HSE run on hexagonal CaAs in #194, started as NiAs type (remark: doubtful: it includes the strain energy of another functional's geometry) finished: ΔE (vs. P-62m phase) = 393.2 meV/atom
vdW-DF-C09 run on tetragonal NaGaTe2 in #115, -1% biaxial strain in the (001) plane finished: mean atomic volume = 34 A^3/atom
GGA-PBEsol run on tetragonal PdMn in #123 finished: mean atomic volume = 14 A^3/atom [expt.: volume = 14.84 Å³/atom (diffraction)]
OFR2 run on TiTaV2C4 in C2/m (remark: doubtful: it includes the strain energy of another functional's geometry) finished: formation enthalpy = -0.7 eV per atom
PET-OMat-S (machine-learned potential) run on trigonal LiSmAu2P2 in #164 finished: bulk modulus B = 64 GPa
HSE06+D3 run on monoclinic C5H8Se3 in #15 finished: first-shell ⟨d⟩ at the Se site = 1.887 Å
GGA-PBEsol run on rhombohedral Zr2VNi3 in #166 finished: formation enthalpy = -0.3 eV per atom
GGA-PBEsol run on tetragonal CaHfPb2O6 in #99 (remark: doubtful) finished: hole effective mass mh* harmonically averaged over directions = 1.884 m_e